DFT results

PBEsol run on GeSi3 (P2/m) finished: lattice constant a = 6.378 Å, lattice constant b = 3.868 Å, lattice constant c = 6.678 Å, density = 3.163 g/cm³, mean distance to the nearest neighbour = 2.356 Å, β of the conventional cell = 90.01 °
PBE+D3(BJ) run on 4H-tin(IV) sulfide finished: lattice constant a = 3.668 Å, lattice constant c = 11.65 Å, density = 4.472 g/cm³, mean distance to the nearest neighbour = 2.583 Å, mean spacing of the layers = 5.825 Å [measured: a = 3.65, c = 11.8 Å (berndtite-4H); SnS2 (berndtite, P-3m1): density = 4.5 g/cm³ (synthetic)]
PBEsol run on α-germanium monotelluride, biaxially strained by -1.6% in the (0001) plane finished: lattice constant a = 4.096 Å, lattice constant c = 10.58 Å [measured: unstrained GeTe (R3m): a = 4.162, c = 10.672 Å (polycrystal, 295 K, XRD)]
LDA run on aluminum indium nitride (AlInN2) (R-3m) finished: lattice constant a = 3.053 Å, lattice constant c = 15.16 Å, density = 6.909 g/cm³, mean distance to the nearest neighbour = 2.125 Å, shortest distance between two atoms = 2.076 Å
PBEsol run on CoCu2Al (R-3m) finished: lattice constant a = 2.587 Å, lattice constant c = 24.75 Å
rev-vdW-DF2 run on ZrSnS2Se2 (P3m1) finished: lattice constant a = 3.740 Å, lattice constant c = 23.99 Å
PBEsol run on palladium nickel silicide (PdNiSi2) (Pmn21) finished: lattice constant a = 3.392 Å, lattice constant b = 5.363 Å, lattice constant c = 5.825 Å, density = 6.936 g/cm³, mean distance to the nearest neighbour = 2.332 Å, shortest distance between two atoms = 2.330 Å
r2SCAN run on alpha-tungsten, substitutional niobium impurity, 6.25% Nb doping finished: lattice constant a = 3.176 Å, mean distance from the doped site to its 8 nearest neighbours = 2.761 Å, change in volume per atom = 0.678 %
PBEsol run on scandium gallium aluminum nitride (Sc2GaAlN4) (P3m1) finished: lattice constant a = 3.319 Å, lattice constant c = 10.50 Å
PBEsol run on gallium aluminum phosphide (GaAl2P3) (Imm2), phosphorus-site arsenic (next to 2 Al and 2 Ga), 1/15 substitution finished: lattice constant a = 3.871 Å, lattice constant b = 11.62 Å, lattice constant c = 5.473 Å, mean distance from the doped site to its 4 nearest neighbours = 2.434 Å, change in volume per atom = 0.769 %
PBEsol run on monoclinic zirconium dioxide (P21/c) finished: lattice constant a = 5.116 Å, lattice constant b = 5.200 Å, lattice constant c = 5.284 Å, density = 5.905 g/cm³, mean distance to the nearest neighbour = 2.078 Å, β of the conventional cell = 99.59 ° [measured: a = 5.147, b = 5.205, c = 5.319 Å (powder XRD, on the paper's own axes), density = 5850 kg/m³ (monoclinic baddeleyite, 298 K)]
PBEsol run on rock-salt titanium mononitride, titanium-site zirconium, 12.5% Zr doping finished: lattice constant a = 4.257 Å, mean distance from the doped site to its 6 nearest neighbours = 2.183 Å, change in volume per atom = 3.687 %
PBEsol run on RuPdZnPb (P4mm) finished: lattice constant a = 3.226 Å, lattice constant c = 6.168 Å, density = 12.42 g/cm³, mean distance to the nearest neighbour = 2.703 Å, shortest distance between two atoms = 2.676 Å
PBE run on RbNaHI (P4mm) finished: lattice constant a = 4.335 Å, lattice constant c = 7.442 Å
PBEsol run on InGa5As6 (Pm), Sn substituting for As (site 3 of 6), 8.33% Sn finished: lattice constant a = 7.091 Å, lattice constant b = 4.021 Å, lattice constant c = 10.10 Å, mean distance from the doped site to its 4 nearest neighbours = 2.639 Å, change in volume per atom = 1.978 %
PBEsol run on Pt3Al (I4/mcm) finished: lattice constant a = 5.455 Å, lattice constant c = 7.822 Å
r2SCAN run on titanium niobium molybdenum silicide (TiNb2MoSi8) (C222) finished: lattice constant a = 8.355 Å, lattice constant b = 8.604 Å, lattice constant c = 4.728 Å
r2SCAN run on cadmium germanium arsenide (Aem2), germanium-site antimony (site 2 of 2), 12.5% Sb doping finished: lattice constant a = 8.429 Å, lattice constant b = 8.578 Å, lattice constant c = 11.49 Å, mean distance from the doped site to its 4 nearest neighbours = 2.668 Å, change in volume per atom = 1.750 %
r2SCAN run on Ge4STe3 (Cm), Sb substituting for S, 1 in 4 finished: lattice constant a = 12.07 Å, lattice constant b = 8.122 Å, lattice constant c = 4.418 Å, mean distance from the doped site to its 3 nearest neighbours = 2.757 Å, change in volume per atom = 1.005 %
r2SCAN+D3(BJ) run on vulcanite copper(II) telluride, tellurium-site bismuth, 25% Bi doping finished: lattice constant a = 3.187 Å, lattice constant b = 3.916 Å, lattice constant c = 7.157 Å, mean distance from the doped site to its 4 nearest neighbours = 2.775 Å, change in volume per atom = -0.353 %
PBEsol run on Mg4S2SeTe (Imma) finished: lattice constant a = 7.700 Å, lattice constant b = 10.88 Å, lattice constant c = 7.703 Å
PBE run on iridium silicide (Ir2Si3) (P-3m1) finished: lattice constant a = 4.054 Å, lattice constant c = 5.211 Å
PBEsol run on SnGe5 (Imm2) finished: lattice constant a = 4.116 Å, lattice constant b = 12.35 Å, lattice constant c = 5.835 Å, density = 5.393 g/cm³, mean distance to the nearest neighbour = 2.488 Å, shortest distance between two atoms other than H = 2.463 Å
PBE run on BaCdSbF (P4/nmm), Te substituting for Sb, 25% Te finished: lattice constant a = 4.786 Å, lattice constant c = 9.464 Å, mean distance from the doped site to its 4 nearest neighbours = 3.050 Å, change in volume per atom = 1.323 %
r2SCAN run on Y-Ni-Al compound YNiAl (P31m) (remark: doubtful: the k-mesh, or the interpolation on it, may be too coarse) finished: lattice constant a = 7.034 Å, lattice constant c = 3.792 Å
r2SCAN run on molybdenum diboride (P63/mmc), boron-site carbon (site 2 of 3), 3.12% C doping finished: lattice constant a = 3.004 Å, lattice constant c = 13.96 Å, mean distance from the doped site to its 3 nearest neighbours = 1.687 Å, change in volume per atom = -0.304 %
PBE run on Ga5Al2As3Sb4 (R3m), antimony-site tellurium (site 1 of 4), 25% Te doping finished: lattice constant a = 4.279 Å
PBE run on α-sodium ferrite (R-3m) (remark: not the ground state) finished: lattice constant a = 3.056 Å, lattice constant c = 16.28 Å, density = 4.193 g/cm³, mean distance to the nearest neighbour = 2.158 Å, shortest distance between two atoms = 2.081 Å [measured: a = 3.019 Å (CsCl2I type); NaFeO2 (phase not stated): density = 4.05 g/cm³]
PBEsol run on zirconium nickel tin half-Heusler, nickel-site copper, 12.5% Cu doping finished: lattice constant a = 6.080 Å, mean distance from the doped site to its 8 nearest neighbours = 2.666 Å, change in volume per atom = 0.504 %
PBE run on indium aluminum antimonide (In2AlSb3) (I-4m2), aluminum-site germanium, 1/5 substitution finished: lattice constant a = 4.599 Å, lattice constant c = 19.62 Å, mean distance from the doped site to its 4 nearest neighbours = 2.773 Å, change in volume per atom = 0.646 %
PBE run on Ir-Cu-Al compound IrCuAl4 (R-3m) finished: lattice constant a = 4.133 Å, lattice constant c = 20.34 Å
PBE+D3(BJ) run on SnSSe (Cm), Sb substituting for Se (site 1 of 3), 1 in 9 finished: lattice constant a = 13.38 Å, lattice constant b = 3.769 Å, lattice constant c = 8.674 Å, mean distance from the doped site to its 3 nearest neighbours = 2.930 Å, change in volume per atom = -0.672 %